[r2SCANh] AgGaO2 (I-42d): volume per atom = 13.5 Å³/atom [expt.: AgGaO2 (Pna21): volume 13.59 Å³/atom (293 K, diffraction)]
[r2SCAN+U] CuCo2O3 (P3m1): max. atomic moment = 2.35 Bohr magnetons, μ_0M = 0.00 T, lowest energy among non-FM spin configurations, referenced to FM = -93 meV per magnetic atom
[r²SCAN] NiFeLa2Si2 (Pccm): formation energy = -0.62 eV/atom
[r²SCAN] Sn2SrSb2As4 (P3m1): ρ_calc = 5.90 g/cm3, decomposition energy ΔE_d (compound minus competing phases) = 22 meV atom⁻¹, cohesive energy E_c = 3.11 eV/atom, density of states at the Fermi energy = 0.05 per eV per atom